Simulation summary

Crystal  Symmetry  Case  Theory  Remark  Result  lab value
ZnPdPtCo  Pmm2  +2% biaxial strain in the (100) plane, other dimensions held  PBEsol  doubtful: it includes the strain energy of another functional's geometry  ΔE vs. the undeformed cell 41.54 meV atom⁻¹  -
Zr₂LaKO₆  Pmma  -1.5% biaxial strain in the (001) plane  CHGNet 0.3.0 (machine-learned potential)  -  average volume per atom 14.2 Å³/atom  -
1T-titanium ditelluride  P3̄m1  -  PBE+D3(BJ)  -  bulk modulus B_0 42 GPa  bulk modulus 28.6 GPa (1T, CdI2-type trigonal, powder, high-pressure synchrotron XRD)
tetragonal PTO  -  on the lattice of BaTiO3  HSE06  -  calculated direct band gap 3.234 eV  -